BiFeO3 [R3c], spins alternating (0001) planes
functional: HSE
magnetic moment: 0.0 μB/atom
measured: BiFeO3 (perovskite): saturation moment per atom = 0.01 μB (in a saturating field, 5 K, weak ferromagnetism of canted antiferromagnet, epitaxial film, SQUID magnetometry)

Fe3Ni2 intermetallic [P4/mmm], +1.5% (100) biaxial strain, out-of-plane dimension fixed
functional: GGA-PBE
magnetic moment: 1.8 μB/atom
measured: unstrained Fe0.6Ni0.4 (alloy, Fm-3m): saturation moment per atom = 1.8 μB (experimental value quoted from Swartzendruber et al.)

Gd3Pd5Ga intermetallic [Imma]
functional: PBE+U
magnetic moment: 2.4 μB/atom

FeCo2Pt3Ni2 [P4mm]
functional: GGA-PBE
magnetic moment: 1.1 μB/atom

Fe4Co2PtNi [C2/m]
functional: LAK
magnetic moment: 2.0 μB/atom

GaVS2Se2 [P-4m2]
functional: vdW-DF-cx
magnetic moment: 0.2 μB/atom

magnesium cobalt telluride MgCoTe2 [P-4m2]
functional: revPBE
remark: not the ground state; doubtful
magnetic moment: 0.7 μB/atom

MnCoNi2 [Pmmm], +1% uniaxial strain along [001], other dimensions held
functional: PW91
magnetic moment: 0.0 μB/atom

lithium scandium nickel fluoride LiScNiF6 [P321]
functional: PBE+U
magnetic moment: 0.2 μB/atom

sodium manganese arsenide NaMnAs [P4/nmm], -1.2% biaxial strain parallel to (110)
functional: LDA
magnetic moment: 0.0 μB/atom

Sr2VReS6 [Fm-3m]
functional: AM05
magnetic moment: 0.0 μB/atom

FePtPdNi intermetallic [Pmmm], -1.2% biaxial strain parallel to (010)
functional: WC
magnetic moment: 1.2 μB/atom